Computed values

ferroelectric LiNbO3 (R3c, No. 161), +2.4% uniaxial strain along [0001] | PBEsol | volume 10.6 Å³/atom; vs measured: unstrained LiNbO3 (R3c): volume = 10.62 Å³/atom (300 K, diffraction)
orthorhombic Nb5Ta (Cmmm, No. 65) | r2SCAN | volume 18.0 Å³/atom
tetragonal BiBrO | HSE06 (remark: doubtful: it relaxed to a cell whose proportions differ from the given one's by over 8%) | volume 23.2 Å³/atom; vs measured: volume = 20.64 Å³/atom (diffraction)
rhombohedral FrSe2Y (R-3m, No. 166), -1.6% uniaxial strain along [11-20] | PBEsol | volume 31.7 Å³/atom